Computed values

compound, space group, case, theory, remark, volume per atom [A^3/atom], experiment
Ba2UCrO6, Fm-3m, -, MACE-MPA-0 (machine-learned potential), -, 14.8, -
Ti2Co5NiAl4, I4/mmm, +0.5% uniaxial strain along [001], HISS, "doubtful: the cells may differ in a second way, such as a distortion that only some of them made, so their differences needn't come from the stated change", 11.5, -
Ba2ZnUO6, Fm-3m, -, HSE06, -, 14.8, -
La2Fe17, R-3m, +1% biaxial strain in the (0001) plane, MACE-MPA-0 (machine-learned potential), -, 14.4, -
Ag2CuAu9, C2/m, -, HSE06, -, 17.2, -
F (elemental fluorine), I4/mmm, -, r²SCAN+rVV10, doubtful, 10.2, -
Ta5Nb2, I4/mmm, -4.5% biaxial strain in the (001) plane, PBEsol, -, 17.0, -
Mo7Pt, P4/mmm, -, EAM (force field), -, 15.7, -
wurtzite MgTe, P63mc, -1.5% uniaxial strain along [11-20], MS0, -, 33.8, unstrained MgTe (P63mc): volume 32.42 Å³/atom (diffraction)
YBiO4, I41/amd, -0.8% biaxial strain in the (001) plane, PBEsol, -, 15.2, -
Pt2GeSn, Fdd2, -, SOGGA, -, 18.1, -
SbPbF7, P-1, at 1 GPa, rVV10, -, 13.8, -
Gd3Al, P4mm, -, PBEsol, not the ground state, 26.2, -
HgO, P3221, +0.75% biaxial strain in the (10-10) plane, HSE06+D3, -, 17.4, unstrained HgO (Imm2): volume 16.13 Å³/atom (diffraction)
BaSrRhH5, Imm2, -, PBEsol, -, 14.6, -
Cr4Zn2CP, P-3m1, -, HSE06, doubtful: it relaxed to a cell whose proportions differ from the given one's by over 8%, 13.7, -
MgCoCuZn, Pmmm, -, PBEsol, -, 12.6, -
K2LiCrH6, P-3m1, -, PBEsol, -, 13.7, -
PbTiGeO5, C2/c, -, PBEsol, -, 12.9, -
SrTiO3 (strontium titanium trioxide), Imma, -, PET-OMat-S (machine-learned potential), -, 12.2, SrTiO3 (Pm-3m): volume 11.85 Å³/atom (diffraction)
Sr4CaO5, I4/m, -, PBEsol+D3, -, 15.9, -
WTa3Co7Cu, P3m1, -, PBEsol, -, 12.2, -
LiTlBr2Cl2, Cm, -, HSE06+D3, -, 26.9, -
NaSrSnBiO6, F-43m, -, MACE-MPA-0 (machine-learned potential), -, 14.3, -
BaSrPCl, R3m, -, PET-MAD-S 1.6 (machine-learned potential), -, 32.8, -
HgCu2SbS4, I-42m, -, N12, -, 21.6, -
LiYO2, P4/nmm, -, MACE-MPA-0+D3(BJ) (machine-learned potential), -, 12.5, LiYO2 (P21/c): volume 12.87 Å³/atom (diffraction)
Cu2MoCl6, R-3, -0.75% biaxial strain in the (0001) plane, rev-vdW-DF2, -, 21.3, -
WMo5, P-3m1, -, TM, -, 15.7, -
B2 CoFe, Pm-3m, -, PBEsol, -, 11.1, volume 11.66 Å³/atom (diffraction)
Ca4CdSn2, R-3m, -, r2SCAN, -, 31.5, -
TaWMo2Se8, P-6m2, -3% biaxial strain in the (0001) plane, GFN1-xTB (tight binding), doubtful: it relaxed to a cell whose proportions differ from the given one's by over 8%, 18.4, -